Simulation summary

[revPBE] Li2PbHfSe4 [Pmm2] (remark: doubtful: it includes the strain energy of another functional's geometry): energy of formation = -1.0 eV/atom
[DFT (PBE)] tetragonal YTaO₄ (yttrium tantalate) [#115]: hole mass (harmonic mean over directions) = 1.349 m_e
[DFT (PBEsol)] CdMnTe2 [Cmmm], -1% biaxial strain in the (100) plane: largest spin moment on one atom = 4.398 μB
[DFT (PBE)] CoNiBr4, sheet, +1.5% biaxial strain in its plane (remark: doubtful): energy relative to the unstrained cell = 2.791 meV/atom, mean in-plane stress, positive in tension = 0.762 N/m
[r2SCAN meta-GGA] orthorhombic ordered SrHf₀.₅Ti₀.₅O₃ [#38], uniaxially strained by +2.4% along [100] (remark: doubtful): hole mass (harmonic mean over directions) = 1.464 m_e
[DFT (PBEsol)] LaBiO3 [R3c], -1% uniaxial strain along [0001]: volume = 17 Å³/atom
[DFT-LDA] ScGeBiSe₄, sheet (remark: doubtful): ionization energy = 6.5 eV
[EAM (force field)] hcp tantalum (remark: doubtful: it relaxed to a cell whose proportions differ from the given one's by over 8%): volume = 18 Å³/atom; vs lab value: Ta (P-421m): volume = 18.44 Å³/atom (295 K, diffraction)
[DFT (PBEsol)] rhombohedral InGaO₃ [#146]: volume = 12 Å³/atom; vs lab value: InGaO3 (P63/mmc): volume = 11.42 Å³/atom (diffraction)
[DFT (PBE)] monoclinic MgZn₂O₃ [#8], biaxial ε_∥ = -2%, (001) plane: mean electron mass = 0.22 m_e
[HSE06@PBE] monoclinic ordered In₀.₄Ga₀.₆N [#5], uniaxially strained by -3% along [010]: computed smallest direct gap = 1.701 eV; vs lab value: In0.4Ga0.6N (alloy, P63mc): band gap = 2.05 eV (film, optical transmission)
[DFT (PBE)] Mo3S4Te2, sheet, +0.8% uniaxial strain along a shortest lattice vector (remark: doubtful): ionization energy = 4.8 eV
[PBEsol+D3] trigonal ordered Mg₀.₅Zn₀.₅Se [#156], uniaxially strained by +1.5% along [0001]: energy relative to the unstrained cell = 1.274 meV/atom, uniaxial stress, positive in tension = 1.130 GPa
[PET-OMAD-S (machine-learned potential)] cubic silver(I) oxide: elastic constant C11 = 79.58 GPa, elastic constant C12 = 86.67 GPa, elastic constant C44 = -2.71 GPa
[DFT (PBEsol)] Cu2SSe [P3m1]: density of states within about 0.4 eV of the Fermi level = 0.320 states/eV per atom
[PET-OMat-S (machine-learned potential)] TiTa6 [R-3]: lowest optical phonon at the zone centre (negative if imaginary) = 60.74 cm⁻¹
[DFT (PBEsol)] orthorhombic MnFePtNi [#47], biaxial ε_∥ = +2%, (100) plane (remark: not the ground state): volume = 12 Å³/atom
[SevenNet-l3i5 (machine-learned potential)] hexagonal Ca₃TiCAs₂ [#187] (remark: not the ground state): volume = 23 Å³/atom
[DFT (PBEsol)] rhombohedral Ti₂O₃ (titanium(III) oxide) [#160]: density = 4.449 g/cm³, mean distance to the nearest neighbour = 1.967 Å, lattice constant a = 3.229 Å, lattice constant c = 17.83 Å, mean distance from the Ti site to its first shell of neighbours = 2.018 Å; vs lab value: Ti2O3 (corundum, R-3c): density = 4.574 g/cm³ (298 K, X-ray diffraction)
[DFT-LDA] InAlSb2 [P-4m2], at 4 GPa: lowest optical phonon at the zone centre (negative if imaginary) = 37.91 cm⁻¹
[GFN1-xTB (tight binding)] cubic HfGeSi₄N₈ [#216]: Poisson's ratio (Hill average) = 0.271, longitudinal speed of sound in a polycrystal = 7.637 km/s, transverse speed of sound in a polycrystal = 4.281 km/s, elastic Debye temperature = 660.9 K
[DFT (PBE)] TiTaRuCo [F-43m], at 2 GPa (remark: doubtful: the run may have ended in a false, metastable or unconverged electronic or spin state): density of states within about 0.2 eV of the Fermi level = 1.379 states/eV per atom, mean Fermi velocity = 2.797 10⁵ m/s, largest spin moment on one atom = 0.000 μB
[DFT-LDA] tetragonal KMgSb [#129] (remark: without LO-TO splitting): top optical phonon = 272 cm-1
[mBJ] Hg2Zn3S4Se [Imm2], +1.5% shear strain between [100] and [010]: computed smallest direct gap = 1.714 eV
[DFT (PBE)] β-silicon nitride, relaxed from P63/m (remark: without LO-TO splitting): top optical phonon = 1027 cm-1; vs lab value: highest zone-centre phonon = 1047 cm⁻¹ (Raman)
[optB86b-vdW] Cu (copper): elastic constant C44 = 83.07 GPa, Poisson's ratio (Hill average) = 0.342, longitudinal speed of sound in a polycrystal = 4.949 km/s, transverse speed of sound in a polycrystal = 2.427 km/s, elastic Debye temperature = 358.0 K; vs lab value: C44 = 75.6 GPa (single crystal, 300 K, ultrasonic pulse-echo), Poisson's ratio = 0.36 (commercially pure), longitudinal speed of sound = 4759 m/s (fcc, bulk waves), transverse speed of sound = 2.33 km/s (293 K, ultrasonic), Debye temperature = 315 K (3-layer polytype, calorimetric, Debye curve matched to heat capacity at half of 3R)
[DFT (PBEsol)] trigonal ordered In₀.₅Ga₀.₅As [#156]: elastic constant C44 = 25.91 GPa, Poisson's ratio (Hill average) = 0.280, Vickers hardness (empirical estimate) = 4.688 GPa, longitudinal speed of sound in a polycrystal = 4.316 km/s, transverse speed of sound in a polycrystal = 2.385 km/s, elastic Debye temperature = 269.0 K
[r2SCAN meta-GGA] fluorite-type nickel disilicide: density of states within about 0.2 eV of the Fermi level = 0.271 states/eV per atom, mean Fermi velocity = 6.647 10⁵ m/s, shear modulus (Hill average) = 59.82 GPa, Young's modulus (Hill average) = 160.0 GPa, elastic constant C11 = 208.0 GPa, elastic constant C12 = 142.0 GPa
[DFT-LDA] Rb2VPAs [Immm], at 1.5 GPa: density of states at the Fermi level = 0.408 states/eV per atom, spin polarisation near the Fermi level = 31.45 %, largest spin moment on one atom = 2.011 μB
[PET-OMat-S (machine-learned potential)] NiAs-type TiAs [P63/mmc]: volume = 18 Å³/atom
[PBE+U] hexagonal Ba₃Mn₂MoO₉ [#194]: lattice constant a = 5.790 Å, lattice constant c = 14.37 Å
[DFT (PBE)] cubic Mg₂PbZrO₆ [#225] (remark: doubtful: it includes the strain energy of another functional's geometry): energy of formation = -1.6 eV/atom